Task: estimate the r2SCAN+D3(BJ) result for BTe3O3F15 (P6_3/m, no. 176).
Answer: V/N 14 Å3/atom
When it is measured, the volume is 15.40 Å³/atom (diffraction).

Q: What does HSE06+D3 give for C4H12Br4CuN2 (C2/c, no. 15) (at 3 GPa) (remark: without LO-TO splitting)?
A: The highest phonon wavenumber at q = 0 (without LO–TO splitting) is 3306 1/cm.

Q: What does LDA give for CsTlTaCl6 (P3m1, no. 156) (-3% biaxial strain parallel to (0001))?
A: The density of states within about 0.2 eV of the Fermi energy is 0.968 states/eV per atom.

Task: estimate the r2SCAN result for Ru5Co2 (C2/m, no. 12) (spiral order, spins rotating in 120° steps) (remark: doubtful).
Answer: E − E(parallel-spin start) 268.1 meV per Co atom

Q: What does rVV10 give for C7H3ClN2O2 (P-1, no. 2) (+0.75% biaxial strain parallel to (001)) (remark: doubtful)?
A: The hole effective mass (harmonic mean over directions) is 3.835 m_0.

Q: What does mTASK give for Sc2In2Sb3F3 (C2, no. 5) (remark: doubtful: the gap is so narrow that the bands may be inverted)?
A: The m_e* is 0.11 m_0.

Task: estimate the PBEsol result for Ta3MnFe2 (P4/mmm, no. 123).
Answer: spin polarization around the Fermi energy 61.03 %, G_VRH 87.50 GPa, aggregate Young's modulus Y (VRH) 234.7 GPa, elastic constant C11 400.1 GPa, elastic constant C12 165.6 GPa and elastic constant C13 181.4 GPa

Q: What does r2SCAN+rVV10 give for C6H10Cl4N4Pd (P-1, no. 2)?
A: The E_f is -0.3 eV/atom.

Task: estimate the PBEsol result for MgSbF5 (P-1, no. 2) (in the unit cell of MgAuF5).
Answer: G_VRH 13.62 GPa, aggregate Young's modulus Y (VRH) 35.91 GPa, polycrystalline Poisson's ratio ν (Hill average) 0.318, isotropic aggregate V_P 3.514 km s⁻¹, transverse sound velocity v_t of the polycrystalline aggregate 1.815 km s⁻¹ and Θ_D (elastic) 252.1 K

Q: What does Stillinger-Weber (force field) give for CdHgSe2 (P3m1)?
A: The V/N is 28 Å3/atom.

Task: estimate the SOGGA11 result for Ti4CoAl3 (Cm, no. 8) (+1% biaxial strain parallel to (001)).
Answer: density of states within about 0.2 eV of the Fermi energy 0.957 states/eV per atom

Q: What does r2SCAN give for Cd4PbS3Te2 (Cm) (on the lattice of Cd4HgS3Te2)?
A: The computed electronic band gap is 1.5 eV.

Q: What does rigid-ion Morse (force field) give for LiNbO3-type ZnGeO3 (R3c, no. 161)?
A: The V/N is 9 Å3/atom.

Q: What does PBEsol give for HfPd2In (P4/mmm, no. 123) (uniaxial strain ε = -0.75% along [100]) (remark: without LO-TO splitting)?
A: The highest phonon wavenumber at q = 0 (without LO–TO splitting) is 164 1/cm.

Q: What does LDA+U give for MnPdPtO6 (P-31c, no. 163) (treated as non-magnetic) (remark: doubtful: it includes the strain energy of another functional's geometry)?
A: The energy referenced to the solution from a ferromagnetic initial guess is 2713 meV per Mn atom.

Task: estimate the PET-OMAD-S (machine-learned potential) result for CaAlGe (P-6m2).
Answer: V/N 22 Å3/atom

Q: What does PBEsol give for InAl2As3 (Imm2)?
A: The lowest Γ-point phonon frequency excluding acoustic modes (imaginary reported as negative) is 64.93 1/cm.

Q: What does SevenNet-0 (machine-learned potential) give for V4Fe4Zn3Cu (I4mm, no. 107)?
A: The E_f is -0.1 eV/atom.

Task: estimate the PET-OMat-S (machine-learned potential) result for K3BiAs6Se12 (P-3, no. 147).
Answer: V/N 31 Å3/atom

Task: estimate the PBEsol result for In4Bi (P-3m1) (+3.6% shear strain between [0001] and [11-20]).
Answer: density of states within about 0.2 eV of the Fermi energy 0.423 states/eV per atom, E_strained − E_unstrained 1.421 meV/atom and shear component of the stress tensor 0.426 GPa

Q: What does PBEsol give for CdZnTe2 (P3m1, no. 156)?
A: The density is 5.784 g/cc, the average nearest-neighbor distance is 2.690 Å, the unit-cell parameter a is 4.424 Å, the unit-cell edge length c is 22.00 Å and the ⟨d_NN⟩ (Te site, 4-fold coordination) is 2.725 Å.

Q: What does PBEsol give for CoAgAl2 (Fm-3m)?
A: The bulk modulus B is 148 GPa.

Task: estimate the LDA result for AuPd5Sn6 (P-3m1).
Answer: V/N 20 Å3/atom

Task: estimate the PET-OMat-S (machine-learned potential) result for ScRh4Ga3 (Pmmm, no. 47).
Answer: E_f -0.8 eV/atom